First-principles data

At the GFN1-xTB (tight binding) level, ZrSi5N8 (Pm) (on the lattice of GeSi5N8) (remark: doubtful) shows a mean electron mass of 6.71 electron masses.

At the WC level, In4GaP3Sb2 (R3m) (-1.5% biaxial strain in the (11-20) plane) shows a volume of 27.9 Å³ per atom.

At the MACE-MPA-0 (machine-learned potential) level, BaSrTa2O6 (P4/mmm) shows an elastic constant C44 of 51.79 GPa, a Poisson's ratio (Hill average) of 0.317, a longitudinal speed of sound in a polycrystal of 5.682 km/s, a transverse speed of sound in a polycrystal of 2.941 km/s and an elastic Debye temperature of 409.2 K.

According to PET-OMat-S (machine-learned potential), NiFe (P4mm) has a volume of 11.2 Å³ per atom. Measurements on NiFe (P4/mmm) find a volume of 11.49 Å³/atom (diffraction).

At the PBEsol level, VTaCdO6 (P-1) shows an energy of formation of -2.27 eV per atom.

At the PET-OMat-S (machine-learned potential) level, PbZrSr2O6 (P4/mmm) (on the lattice of Ba2ZrPbO6) shows a lowest optical phonon at the zone centre (negative if imaginary) of -157.8 cm⁻¹.

According to PBEsol+U, Ni3MnCs4F12 (R-3m) has a largest spin moment on one atom of 4.688 μB.

According to r2SCAN, ordered Cd0.25Zn0.75O (I-42m) has a density of 6.003 g/cm³, a mean distance to the nearest neighbour of 2.004 Å, a lattice constant a of 4.710 Å and a mean distance from the Cd site to its 4 nearest neighbours of 2.193 Å.

At the PET-OMat-S (machine-learned potential) level, In4Au (C2/m) (+1.6% uniaxial strain along [010]) shows a volume of 26.3 Å³ per atom.

At the HSE06 level, 1T-vanadium diselenide (P-3m1) shows a net moment of 0.40 μB per atom.

At the PBEsol level, lead metasilicate (Pm-3m) (on the lattice of PbGeO3) shows a lowest optical phonon at the zone centre (negative if imaginary) of -177.7 cm⁻¹.

At the PBE level, CsAuSe (Cmcm) (+2.25% biaxial strain in the (001) plane) shows a hole mass (harmonic mean over directions) of 0.902 m_e, an energy relative to the unstrained cell of 2.238 meV/atom and a mean in-plane stress, positive in tension of 0.364 GPa.

According to PBEsol, In6PAs5 (P3m1) (+1.2% biaxial strain in the (0001) plane) has an energy relative to the unstrained cell of 2.649 meV/atom and a mean in-plane stress, positive in tension of 1.279 GPa.

At the r2SCAN level, ordered Sn0.125Si0.875 (P3m1) (+3.6% uniaxial strain along [0001]) shows a mean transverse strain of -0.485 %.

At the r2SCAN level, ordered TiSi0.75Ge0.25 (Fmmm) (+2.4% uniaxial strain along [001]) shows a volume of 15.0 Å³ per atom.

According to rSCAN, GaAuTe2 (I4/mcm) (remark: doubtful: it includes the strain energy of another functional's geometry) has an energy of formation of 0.10 eV per atom.